crystal; space group; system; experimental value; functional; remark; result
tetragonal BaAg2Ge2 (barium silver germanide); No. 139; -; -; DFT-PBEsol; without LO-TO splitting; top optical phonon 195 cm⁻¹
triclinic KGaSnSeS3; No. 1; -; -; HSEsol; -; computed band gap 3.03 eV
MgTi2O5; Pmmn; -; MgTi2O5 (alloy, Cmcm): band gap = 3.4 eV; GW (G₀W₀@HSE06); -; computed smallest direct gap 6.004 eV
tetragonal Li2InBS4; No. 82; -; -; DFT-r2SCAN; -; volume 18.8 Å³ per atom
cubic intermetallic Nb3Bi; No. 223; -; -; DFT-PBEsol; -; volume 18.7 Å³ per atom
NiAs-type PtSn; P63/mmc; +1.6% biaxial strain in the (11-20) plane, other dimensions held; -; DFT-HSE06; -; lowest optical phonon at the zone centre (negative if imaginary) 70.21 cm⁻¹
monoclinic intermetallic NiCuAg3; No. 8; -; -; DFT-r2SCAN; -; "density 10.06 g/cm³; mean distance to the nearest neighbour 2.677 Å; lattice constant a 8.677 Å; lattice constant b 3.873 Å; lattice constant c 6.082 Å; β of the conventional cell 134.0 °"
tetragonal intermetallic Ta2Ti5; No. 139; -; -; PET-OMAD-S (machine-learned potential); -; "elastic constant C44 18.74 GPa; Poisson's ratio (Hill average) 0.451"
tetragonal BaRaSe2 (barium radium selenide); No. 123; superlattice with a 1 + 1 repeat; -; PET-MAD-S 1.6+D3(BJ) (machine-learned potential); -; "shear modulus (Hill average) 23.60 GPa; Young's modulus (Hill average) 58.34 GPa; Poisson's ratio (Hill average) 0.236; longitudinal speed of sound in a polycrystal 3.442 km/s; transverse speed of sound in a polycrystal 2.022 km/s; elastic Debye temperature 199.4 K"
cubic intermetallic TiNiCuAl; No. 216; (001) biaxial strain, ε = +1%; -; MACE-MPA-0 (machine-learned potential); -; volume 13.3 Å³ per atom
Pt3Al; Pm-3m; -2.25% uniaxial strain along [111], other dimensions held; -; r²SCAN+SOC; -; "density of states within about 0.2 eV of the Fermi level 0.589 states/eV per atom; mean Fermi velocity 3.740 10⁵ m/s; energy relative to the unstrained cell 10.15 meV/atom; uniaxial stress, positive in tension -10.24 GPa"
orthorhombic K3H2F; No. 71; at 1.5 gigapascals; -; DFT-PBEsol; -; static permittivity 6.4
monoclinic Mg5NiO6 (magnesium nickel oxide); No. 12; -; -; DFT-PBEsol; without LO-TO splitting; top optical phonon 550 cm⁻¹
NaAgO2; C2/c; -; -; DFT (LDA); doubtful; mean electron mass 1.47 electron masses
trigonal HfV4Se10 (hafnium vanadium selenide); No. 164; -; -; rVV10; -; lowest optical phonon at the zone centre (negative if imaginary) 15.99 cm⁻¹
triclinic MgCdHg3O5 (magnesium cadmium mercury oxide); No. 1; -; -; DFT-PBEsol; doubtful; static permittivity 19.1
NbVN; P4/nmm; -; -; DFT-HSE06; -; "elastic constant C33 481.0 GPa; elastic constant C44 127.2 GPa; Poisson's ratio (Hill average) 0.273; longitudinal speed of sound in a polycrystal 8.161 km/s; transverse speed of sound in a polycrystal 4.563 km/s; elastic Debye temperature 671.8 K"
CaV2O4; Fd-3m; -; -; PET-OMat-S (machine-learned potential); -; lowest optical phonon at the zone centre (negative if imaginary) -83.33 cm⁻¹
orthorhombic magnesium peroxide; No. 71; -; MgO2 (Pa-3): optical gap = 4.41 eV (nanostructure, UV-Vis absorption); MGGAC; -; computed band gap 2.76 eV
rhombohedral Na2LiAg3C6 (sodium lithium silver carbide); No. 155; +0.75% strain applied along the [11-20] axis; -; DFT-r2SCAN; -; "energy relative to the unstrained cell 0.042 meV/atom; uniaxial stress, positive in tension 0.093 GPa"
tetragonal intermetallic Rh2CoAl3; No. 123; -; -; MS0; -; energy of formation -1.06 eV per atom
tetragonal Rb2AlH5 (rubidium aluminum hydride); No. 123; in the unit cell of Cs2AlH5; -; GW (G₀W₀@r²SCAN); -; computed smallest direct gap 4.876 eV
trigonal K2AlF6 (potassium aluminum fluoride); No. 164; -; -; DFT-PBEsol; -; "lattice constant a 5.605 Å; lattice constant c 4.599 Å; density 2.909 g/cm³; mean distance to the nearest neighbour 2.028 Å"
rhombohedral Ti2NbMo3N6 (titanium niobium molybdenum nitride); No. 146; -; -; r²SCAN+SOC; -; density of states within about 0.4 eV of the Fermi level 0.342 states/eV per atom